Calculated properties

Task: estimate the PBEsol result for orthorhombic OsSnO (#31) (-1.2% biaxial strain in the (001) plane).
Answer: maximum distance from O to its first-shell neighbors 2.210 Å

Q: What does optB88-vdW give for CoNiF4 (Cmmm)?
A: The magnetic moment is 0.17 μB/atom.

Experiment gives Ru (P63/mmc) a volume of 13.57 Å³/atom (diffraction).
Q: What does GFN1-xTB (tight binding) give for Ru (Fm-3m)?
A: The volume per atom is 14.1 Å3/atom.

In the lab, AlN (F-43m) shows a highest zone-centre phonon of 646 cm⁻¹ (film, infrared spectroscopic ellipsometry).
Task: estimate the PBE result for AlN (F-43m) (remark: without LO-TO splitting).
Answer: highest Γ-point phonon frequency 636 cm⁻¹

Task: estimate the PBE result for rhombohedral AuCuSn<sub>2</sub> (#146).
Answer: volume per atom 21.6 Å3/atom

Task: estimate the LAK result for orthorhombic Nb<sub>3</sub>W<sub>2</sub>Mo<sub>2</sub> (#42) (+0.75% biaxial strain in the (001) plane).
Answer: calculated band gap 0.00 eV

Task: estimate the PBE+D3 result for InSb3S6 (R3m) (remark: doubtful: it includes the strain energy of another functional's geometry).
Answer: formation energy per atom -0.38 eV per atom

Q: What does PBEsol give for Hg2BiBr (P3m1) (remark: doubtful: it includes the strain energy of another functional's geometry)?
A: The formation energy per atom is -0.10 eV per atom.

Task: estimate the GFN1-xTB (tight binding) result for monoclinic ZrTi<sub>5</sub>N<sub>6</sub> (#12) (-2% biaxial strain in the (001) plane).
Answer: volume per atom 9.0 Å3/atom

Task: estimate the LDA result for orthorhombic Hf<sub>2</sub>ZrNbO<sub>8</sub> (#25) (+1.6% biaxial strain in the (001) plane) (remark: doubtful).
Answer: DOS within ~0.4 eV of E<sub>F</sub> 0.301 states/eV per atom

Q: What does r2SCAN give for Al2BN3 (P3m1) (at 6 GPa)?
A: The hole eff. mass (directional harmonic avg.) is 0.824 m0.

Q: What does r2SCAN give for monoclinic Lu<sub>4</sub>AlNbO<sub>10</sub> (#9) (-3.6% biaxial strain in the (100) plane, other dimensions held) (remark: doubtful)?
A: The hole eff. mass (directional harmonic avg.) is 3.105 m0.

Q: What does PBE give for PbFe2SnO6 (P4/mmm)?
A: The formation energy per atom is -1.08 eV per atom.

Q: What does PBE give for trigonal ordered ZnS<sub>0.5</sub>Se<sub>0.5</sub> (#156) (at 1 GPa)?
A: The calculated smallest valence-to-conduction band gap at the same k-point is 1.637 eV.

Experiment gives MgO (Fm-3m) a band gap of 7.83 eV (rock salt).
Q: What does GW (G₀W₀@PBE) give for MgO (Fm-3m)?
A: The calculated smallest valence-to-conduction band gap at the same k-point is 7.342 eV.

Q: What does PET-OMat-S (machine-learned potential) give for orthorhombic Ti<sub>3</sub>Ta<sub>2</sub>VN<sub>6</sub> (#38)?
A: The volume per atom is 9.8 Å3/atom.